LiGaS2 [P-4m2]
functional: PET-MAD-S 1.6+D3(BJ) (machine-learned potential)
volume: 19.4 Å³ per atom
measured: LiGaS2 (Pna21): volume 19.90 Å³/atom (diffraction)

GaInSc2O6 [P-3m1, #164]
functional: r²SCAN
volume: 12.3 Å³ per atom

Ti3TaC2N2 [P3m1, #156]
functional: PET-OMAD-S (machine-learned potential)
remark: without LO-TO splitting
highest zone-center phonon: 663 cm⁻¹

CdZnGe2Bi4 [I-4, #82], -3% biaxial strain parallel to (001)
functional: MACE-MPA-0 (machine-learned potential)
lowest optical phonon at the zone centre (negative if imaginary): 17.15 cm⁻¹

RhNaCs2Cl6 [Fm-3m, #225]
functional: GGA-PBEsol
formation energy: -1.51 eV per atom

ZrMg2S4 [C2/m, #12]
functional: DFT-LDA
volume: 22.2 Å³ per atom

In3N2As [P6_3mc, #186]
functional: GGA-PBEsol
lowest optical phonon at the zone centre (negative if imaginary): 20.32 cm⁻¹

YScCuIn [F-43m]
functional: DFT-LDA
density of states within about 0.2 eV of the Fermi level: 0.916 states/eV per atom
mean Fermi velocity: 2.153 10⁵ m/s

IrW3 [Pm-3n, #223]
functional: GGA-PBEsol
formation energy: -0.02 eV per atom

GaNiFeMn [F-43m, #216]
functional: r²SCAN
magnetic moment: 1.04 μB per atom
measured: saturation moment per atom 0.8625 μB (5 K, SQUID magnetometry)

SnNa2Br4 [Cmmm, #65]
functional: MS1
remark: doubtful
hole mass (harmonic mean over directions): 1.569 m_e

3R-TaS2 [R3m], -1% uniaxial strain along [0001]
functional: HSE06+D3(BJ)
volume: 18.0 Å³ per atom
measured: unstrained TaS2 (Fmm2): volume 35.06 Å³/atom (diffraction)

Al4GaTi5 [P4/mmm, #123]
functional: GGA-PBEsol
formation energy: -0.44 eV per atom

Ti3TaNb2W3Al3 [Imm2], +1% biaxial strain in the (001) plane
functional: r²SCAN
volume: 16.5 Å³ per atom

La2AuCu [P4/mmm]
functional: GGA-PBEsol
resistivity times mean free path, ρλ (mean over directions): 10.21 10⁻¹⁶ Ω m²
resistivity times mean free path, ρλ (in the basal plane): 9.261 10⁻¹⁶ Ω m²
resistivity times mean free path, ρλ (along c): 12.84 10⁻¹⁶ Ω m²
Poisson's ratio (Hill average): 0.362
longitudinal speed of sound in a polycrystal: 3.138 km/s
transverse speed of sound in a polycrystal: 1.460 km/s

Cr2S3Se [P3m1, #156], under 2 GPa pressure
functional: rVV10
remark: without LO-TO splitting
highest zone-center phonon: 479 cm⁻¹